DFT results

DFT (LDA) gives Sn-doped rutile TiO2 (1 Sn replacing Ti in 8 formula units) (coherent (101) epilayer on SnO2 substrate, SG P1, ideal rutile crystal axes) (remark: not checked against measurements; for one orientation of the dopants) a length of lattice vector a of 4.719 Å, a cell length b of 4.724 Å, a lattice constant c of 2.930 Å, a V/f.u. of 32.60 Å³ and a maximum angular distortion of the unit cell from 90° of 3.4 deg.
DFT (LDA) predicts that rock salt Al0.75Sc0.25N with Ca on 6.25% of the cation sites and compensating vacancies on 2.08% of the N sites (stress-free, one quasi-random Al33Sc12Ca3N47 cell) (remark: not checked against measurements) has a unit-cell dimension a of 4.192 Å.
DFT-r2SCAN predicts that Sc-substituted AlN in the layered hexagonal phase, kept flat, with Sc at 16.7% cation-site occupancy (on a wurtzite-phase (0001) template at +2% epitaxial strain, single quasirandom Al40Sc8N48 supercell) (remark: not checked against measurements) has a unit-cell dimension a of 3.247 Å and a c of 4.363 Å.
DFT-r2SCAN predicts that zincblende AlN with 16.7% Dy cation substitution (stress-free, Al40Dy8N48 SQS supercell, one configuration) (remark: not checked against measurements) has a unit-cell dimension a of 4.516 Å.
DFT-PBEsol gives RP-structured Ca2HfO4 (Pbca, epitaxial (001) film, biaxial strain +2%, axes a ≤ b referred to the ideal Ruddlesden-Popper cell) (remark: not checked against measurements) a length of lattice vector a of 4.099 Å, a cell length b of 4.099 Å, a lattice constant c of 11.578 Å, a V/f.u. of 97.26 Å³ and an average cation–anion–cation bond angle between linked octahedra of 149.4 deg.
RPBE predicts that β1-NiZn [P4/mmm, #123] has a length of lattice vector a of 2.7431 Å and a lattice constant c of 3.3174 Å. In experiments on NiZn (P4/mmm), a = 2.751, c = 3.211 Å (tetragonal).
r2SCAN+rVV10 predicts that rock salt GaN with Ca on 16.7% of the cation sites and Ta on 8.33% of the cation sites (stress-free, one quasi-random Ga36Ca8Ta4N48 cell) (remark: not checked against measurements) has a unit-cell dimension a of 4.435 Å.
DFT (LDA) gives Ce-alloyed polar Pca2₁ Hf0.5Zr0.5O2 with Ce on 6.25% of cation sites ((001) film, +3% epitaxial strain, one Hf15Zr15Ce2O64 SQS supercell) (remark: not checked against measurements) a unit-cell dimension a of 5.371 Å, a b-axis length of 5.175 Å and a c of 4.946 Å.
DFT-PBEsol gives zinc blende AlN with Zn on 6.25% of the cation sites and W on 2.08% of the cation sites (stress-free, one quasi-random Al44Zn3WN48 cell) (remark: not checked against measurements) a unit-cell dimension a of 4.397 Å.
DFT-PBEsol predicts that Al-substituted rutile TiO2 with interstitial hydrogen (8-f.u. supercell, 1 Al_Ti, 1 H_i) (lowest-energy configuration sampled, (001) thin film at +2% biaxial epitaxial strain, space group P1, axes referred to ideal rutile with a ≤ b) (remark: not checked against measurements) has a length of lattice vector a of 4.617 Å, a cell length b of 4.741 Å, a lattice constant c of 2.903 Å, a V/f.u. of 31.77 Å³ and a maximum angular distortion of the unit cell from 90° of 0.8 deg.
DFT-PBEsol predicts that perovskite CaTiO3:Al,Nb (1 Al_Ti + 1 Nb_Ti per 8 f.u.) (most stable configuration found, fully relaxed, P-1 symmetry, pseudocubic a ≤ b ≤ c) (remark: not checked against measurements) has a length of lattice vector a of 3.798 Å, a cell length b of 3.805 Å, a lattice constant c of 3.808 Å, a V/f.u. of 55.01 Å³, an average cation–anion–cation bond angle between linked octahedra of 154.4 deg and a maximum angular distortion of the unit cell from 90° of 0.9 deg.
DFT-r2SCAN gives V [Im-3m, #229] (remark: run without spin, though r2SCAN would give the crystal moments) a length of lattice vector a of 2.986 Å. As measured, it has a = 3.025 Å (bcc (A2), 293 K).
r2SCAN+rVV10 predicts that polar orthorhombic (Pca2_1) Hf0.5Zr0.5O2, Y on 12.5% of cation sites, Ge on 6.25% of cation sites, compensating O vacancies on 3.12% of O sites (stress-free, Hf13Zr13Y4Ge2O62 SQS supercell, one configuration) (remark: not checked against measurements) has a unit-cell dimension a of 5.245 Å, a b-axis length of 5.084 Å and a c of 5.109 Å.
r2SCAN+rVV10 predicts that ZrO2:Tm (Pca2₁, 18.8% cation-site substitution, 4.69% of O sites vacant for charge balance) (stress-free, Zr26Tm6O61 SQS supercell, one configuration) (remark: not checked against measurements; the polar phase is strongly distorted) has a unit-cell dimension a of 5.232 Å, a b-axis length of 5.129 Å and a c of 5.141 Å.
DFT-PBEsol predicts that wurtzite GaN alloyed with Lu at 33.3% of the cation sites ((0001) film, -3% epitaxial strain, one Ga32Lu16N48 SQS supercell) (remark: not checked against measurements) has a unit-cell dimension a of 3.258 Å and a c of 5.430 Å.
RPBE predicts that intermetallic LaAu2 [P6/mmm, #191] (remark: the lattice has imaginary phonons at 295 K in one or more functionals) has a length of lattice vector a of 4.835 Å and a lattice constant c of 3.777 Å.
DFT-r2SCAN gives anti-NiAs-type RhB a length of lattice vector a of 3.3615 Å and a lattice constant c of 4.1271 Å. As measured, RhB (P63/mmc) has a = 3.309, c = 4.224 Å (hexagonal).
DFT (LDA) predicts that layered hexagonal (held flat) AlN with Lu on 33.3% of the cation sites (stress-free, one quasi-random Al32Lu16N48 cell) (remark: not checked against measurements) has a unit-cell dimension a of 3.461 Å and a c of 4.384 Å.
DFT-PBEsol gives B32 LiZn a length of lattice vector a of 6.0564 Å. In the lab, LiZn (Fd-3m) shows a = 6.221 Å.
DFT-PBEsol gives rutile TiO2 with 1 N for O and 1 interstitial H in 16 formula units (lowest arrangement found, stress-free, space group Cm, the ideal rutile cell's axes a ≤ b) (remark: not checked against measurements; the rutile cell can't hold a distortion that may lower it) a length of lattice vector a of 4.572 Å, a cell length b of 4.635 Å, a lattice constant c of 2.944 Å and a V/f.u. of 31.20 Å³.
DFT-PBEsol predicts that NiB (nickel boride) [Cmcm, #63] (setting with a shortest and b longest) has a length of lattice vector a of 2.892 Å, a b-axis length of 7.304 Å and a lattice constant c of 2.969 Å. In experiments on it, a = 2.93 Å (oC8, on the paper's own axes).
DFT-r2SCAN gives zinc blende Al0.67Sc0.33N with Be on 8.33% of the cation sites and O on 8.33% of the anion sites (stress-free, one quasi-random Al28Sc16Be4N44O4 cell) (remark: not checked against measurements) a unit-cell dimension a of 4.514 Å.
r2SCAN+rVV10 predicts that scandium-doped AlN, rocksalt phase, doping level 4.17% of cation sites (stress-free, Al46Sc2N48 SQS supercell, one configuration) has a unit-cell dimension a of 4.058 Å.
DFT-r2SCAN gives zincblende Al0.75Sc0.25N with 4.17% La cation substitution (stress-free, Al34Sc12La2N48 SQS supercell, one configuration) (remark: not checked against measurements) a unit-cell dimension a of 4.545 Å.